DFT results

According to HSE06, orthorhombic BeZnSnGeP₄ (space group Aem2) has a volume of 20.0 Å^3/atom.
At the LDA level, trigonal RbMgBiCl₆ (space group P312) (P = 3 GPa) shows a volume of 25.8 Å^3/atom.
According to AM05, monoclinic ordered Sn₀.₅Ge₀.₅Pb₂ (space group Cm) has a volume of 37.8 Å^3/atom.
At the HSE06+D3(BJ) level, ZrTiSe4 (space group P2/m) (-3% biaxial strain in the (001) plane) shows a volume of 20.9 Å^3/atom. Experiment gives unstrained ZrTiSe4 (P2/m) a volume of 23.13 Å³/atom (diffraction).
According to HSE06, trigonal RhC₆N₆H₃ (space group P3̄1m) ((0001) in-plane biaxial strain of +1.2%) has a volume of 13.9 Å^3/atom.
At the r2SCAN level, tetragonal Cs₃RhO₄ (space group I4/mmm) shows a volume of 22.7 Å^3/atom.
At the r2SCAN level, In3GaAl2Sb5P (space group Cm) shows a volume of 30.4 Å^3/atom.
At the MACE-MPA-0 (machine-learned potential) level, orthorhombic ordered Ga₀.₈Al₀.₂As₀.₆Sb₀.₄ (space group Imm2) (P = 0.5 GPa) shows a volume of 25.7 Å^3/atom.
At the SevenNet-l3i5 (machine-learned potential) level, tetragonal Ba₂PtO₂F₂ (space group I4/mmm) shows a volume of 18.1 Å^3/atom.
At the rVV10 level, monoclinic C₂₄H₁₆S₂ (space group P2₁/c) (P = 0.5 GPa) shows a volume of 9.3 Å^3/atom. When C24H16S2 (P21/c) at ambient pressure is measured, the volume is 10.14 Å³/atom (293 K, diffraction).
At the PET-OMAD-S (machine-learned potential) level, ScCuSSe (space group C2/m) shows a volume of 18.9 Å^3/atom.
According to PET-OMat-S (machine-learned potential), Ta2Cr2AlC3 (space group P63/mmc) (+1% biaxial strain in the (0001) plane) has a volume of 11.7 Å^3/atom.
At the PBEsol level, trigonal Sr₂CN₂F₂ (space group P3̄m1) shows a volume of 16.5 Å^3/atom.
At the r2SCAN level, Ba3Sn2GeF18 (space group R32) shows a volume of 17.3 Å^3/atom.
At the rVV10 level, monoclinic C₁₄H₁₀ (space group P2₁) (P = 1.5 GPa) shows a volume of 8.7 Å^3/atom. In the lab, C14H10 (P21) at ambient pressure shows a volume of 10.09 Å³/atom (diffraction).
According to HSE06, NpP (space group Fm-3m) has a volume of 22.6 Å^3/atom.
According to r2SCAN, orthorhombic Zr₂TiRh₃ (space group Immm) (under uniaxial strain of +3% in the [001] direction) has a volume of 17.2 Å^3/atom.
At the rVV10 level, triclinic C₄H₁₅B₁₁Br₆Pb (space group P1̄) shows a volume of 13.5 Å^3/atom.
At the HSE06+D3 level, monoclinic RuO₄ (space group C2/c) ((001) in-plane biaxial strain of -1%) shows a volume of 16.1 Å^3/atom.
At the r2SCAN level, trigonal Bi₂Se₃ (space group P31c) ((101̄0) in-plane biaxial strain of -1%) shows a volume of 30.5 Å^3/atom. Experimentally, unstrained Bi2Se3 (R-3m) has a volume of 28.38 Å³/atom (diffraction).
According to HSE06+D3, monoclinic HfPtSSe₃ (space group Cm) has a volume of 22.7 Å^3/atom.
At the LDA level, cubic MgIrNiIn (space group F4̄3m) shows a volume of 14.5 Å^3/atom.
According to r2SCAN, trigonal AgCu₅ (space group P3̄m1) has a volume of 12.6 Å^3/atom.
According to HSE03, rhombohedral Ir₄ZnGa₃ (space group R3̄m) has a volume of 13.7 Å^3/atom.